Ag24(AsO4)(PO4)7 (I23) by r2SCANh -> calculated E_g 1.40 eV
Pb3V2O8 (R-3m) by DD-RSH-CAM with spin-orbit coupling -> calculated E_g 4.63 eV
Li16Ta15PO48 (Cm) by r2SCANh -> calculated E_g 3.59 eV
monticellite (CaMgSiO4) (Pnma) by an optimally tuned hybrid -> calculated E_g 8.38 eV
MgPSe2S (C2/m) by HSE06 hybrid DFT -> calculated E_g 3.13 eV
Ba(SCN)2 (C2/c) by HSE06 hybrid DFT -> calculated E_g 5.13 eV
orthorhombic BaCu2Se2 by an optimally tuned hybrid with spin-orbit coupling -> calculated E_g 2.03 eV [measured: band gap 1.63 eV (diffuse reflectance)]
TbAgGa2 (Cmcm) by r2SCAN meta-GGA (remark: 4f levels left out) -> calculated E_g 0.00 eV
VW2B4 (Immm) by r2SCAN meta-GGA -> calculated E_g 0.00 eV
In31ZrTe16S32 (Cm) by HSE06 hybrid DFT -> calculated E_g 0.67 eV
Sc4In2O9 (P-3c1) by DD-r2SCANH with spin-orbit coupling -> calculated E_g 6.39 eV
Zr4BN3 (R-3m) by r2SCAN meta-GGA -> calculated E_g 0.00 eV
YAgBi2 (P4/nmm) by vdW-DF-cx -> calculated E_g 0.00 eV
CaMg2N2 (P-3m1) by GW (G0W0@r2SCAN) -> calculated E_g 3.82 eV [measured: band gap 3.2 eV (trigonal P-3m1, powder, 300 K, diffuse reflectance)]
CsVOF4 (Pnma) by G0W0 with spin-orbit coupling -> calculated E_g 7.13 eV
ScPd5Te (P4/mmm) by r2SCAN meta-GGA -> calculated E_g 0.00 eV
Zn5TeSe4 (I-4) by HSE06 hybrid DFT -> calculated E_g 2.38 eV
Y3TaN4 (Cmmm) by DFT (PBEsol) -> calculated E_g 0.00 eV
tetragonal LaBiOS2 by HSE06 hybrid DFT -> calculated E_g 1.24 eV [measured: band gap 1.1 eV (layered BiS2-type, ceramic, 300 K, ultraviolet photoemission)]
Bi2GeO5 (Cmc21) by HSE06 with spin-orbit coupling -> calculated E_g 3.48 eV [measured: Bi2GeO5 (orthorhombic, Cmc21): optical gap 3.35 eV (powder, nanostructure, from absorption edge near 370 nm, nanosheet microflowers, UV-vis diffuse reflectance)]
Sc2CF2 (P-3m1) by HSE06 hybrid DFT -> calculated E_g 1.85 eV
Hg8Cd3TaTe8S4 (Cm) by HSE06 hybrid DFT -> calculated E_g 0.00 eV
LiHgPS4 (I-4) by HSE06 hybrid DFT -> calculated E_g 3.38 eV
LaAsTe (Pnma) by HSE06 hybrid DFT -> calculated E_g 0.44 eV